First-principles data

We ran DD-r2SCANH with spin-orbit coupling on K2GeF6 (potassium hexafluorogermanate) (P6_3mc) and found that its calculated bandgap energy is 13.1 eV.

When Cs5Pb3F11 (Ima2) is calculated with HSE, the calculated bandgap energy is 5.0 eV.

We ran r2SCAN+rVV10 on CsInTe2 (cesium indium telluride) (C2/c) and found that its calculated bandgap energy is 1.9 eV. As measured, CsInTe2 (I4/mcm) has a band gap of 2.16 eV.

When Sn2SeBr2 (C2/m) is calculated with HSE, the calculated bandgap energy is 1.5 eV.

When Sc3Ga5O12 (scandium gallium oxide) (Pc) is calculated with an optimally tuned hybrid with spin-orbit coupling, the calculated bandgap energy is 6.1 eV.

When intermetallic CaMgAg (Pnma) is calculated with r²SCAN, the calculated bandgap energy is 0.0 eV.

When ZrPdSe2S2 (R-3m) (spin polarisation off) is calculated with r2SCAN+rVV10, the calculated bandgap energy is 0.5 eV.

We ran r²SCAN on ordered NaGa0.5Al0.5SiO4 (P-4) and found that its calculated bandgap energy is 5.2 eV.

We ran r2SCAN+D4 on AuAlTe2 (gold aluminum telluride) (Ibam) and found that its calculated bandgap energy is 1.2 eV.

We ran DD-RSH-CAM with spin-orbit coupling on ordered W0.5Mo0.5Se2 (P-6m2) and found that its calculated bandgap energy is 1.4 eV. When W0.5Mo0.5Se2 (monolayer, P63/mmc) is measured, the optical gap is 1.57 eV (monolayer, 300 K, photoluminescence).

When KPS2 (C2/c) is calculated with HSE06+D3, the calculated bandgap energy is 1.9 eV.

We ran HSE on TlSnCl3 (thallium tin trichloride) (Cc) and found that its calculated bandgap energy is 3.0 eV.

When TcTiHg3O3F7 (Pc) is calculated with r²SCAN, the calculated bandgap energy is 1.8 eV.

When intermetallic LiMgPt (F-43m) is calculated with GGA-PBE, the calculated bandgap energy is 0.0 eV.

We ran r²SCAN on ordered Hf0.25Zr0.75 (P6_3/mmc) and found that its calculated bandgap energy is 0.0 eV.

We ran r²SCAN on Rb3Nb2O6 (rubidium niobium oxide) (I4/mmm) and found that its calculated bandgap energy is 0.0 eV.

We ran HSE on Ga3AsO6 (Pm) and found that its calculated bandgap energy is 4.3 eV.

We ran HSE on InRhCl6 (P312) and found that its calculated bandgap energy is 3.5 eV.

We ran HSE on Hf2TiS6 (hafnium titanium sulfide) (P-31m) and found that its calculated bandgap energy is 1.4 eV.

When MgGeN2 (magnesium germanium nitride) (I-42d) is calculated with evGW0, the calculated bandgap energy is 4.7 eV. In the lab, MgGeN2 (Pna21) shows a band gap of 4.28 eV (film, optical transmittance).

We ran HSE on K4Ti3S14 (potassium titanium sulfide) (C2/c) and found that its calculated bandgap energy is 2.2 eV.

We ran DD-r2SCANH with spin-orbit coupling on LaScS3 (lanthanum scandium sulfide) (Cmcm) and found that its calculated bandgap energy is 1.5 eV.

When PSI (Ama2) is calculated with HSE06+D3, the calculated bandgap energy is 2.2 eV.

When ordered Hf0.5Ti0.5O2 (P2/c) is calculated with HSE, the calculated bandgap energy is 4.9 eV. When Hf0.5Ti0.5O2 (orthorhombic, Pbcn) is measured, the optical gap is 3.42 eV (film, as deposited, indirect allowed transition, XPS Hf:Ti 0.48:0.52, optical absorption).

We ran HSE on SnSO4 (stannous sulfate) (Pnma) and found that its calculated bandgap energy is 5.5 eV.

We ran r²SCAN on RbTaO3 (rubidium tantalate) (Amm2) and found that its calculated bandgap energy is 2.8 eV.

When Cu2ZnSiSe4 (I-4) is calculated with HSE, the calculated bandgap energy is 1.9 eV. In the lab, Cu2ZnSiSe4 (wurtz-stannite, Pmn21) shows a band gap of 2.2 eV (300 K, indirect).

When ThAg2As2 (thorium silver arsenide) (R-3m) is calculated with HSE, the calculated bandgap energy is 0.7 eV.

When intermetallic Cs3AuPb4 (Pmmn) is calculated with HSE, the calculated bandgap energy is 0.9 eV.

We ran r2SCAN+rVV10 on KAlF4 (potassium tetrafluoroaluminate) (P4/mbm) and found that its calculated bandgap energy is 8.2 eV.

When SnZnCu2Se3S (P1) is calculated with HSE, the calculated bandgap energy is 1.0 eV. Experiment gives Cu2ZnSn(S0.25Se0.75)4 (alloy, kesterite, I-4) an optical gap of 1.1 eV (film, solar cell absorber, S/(S+Se) ratio by EDS, external quantum efficiency).

We ran r²SCAN on B20 manganese monosilicide (P2_13) and found that its calculated bandgap energy is 0.0 eV. Experimentally, it has a band gap of 0 eV (a metal, no gap).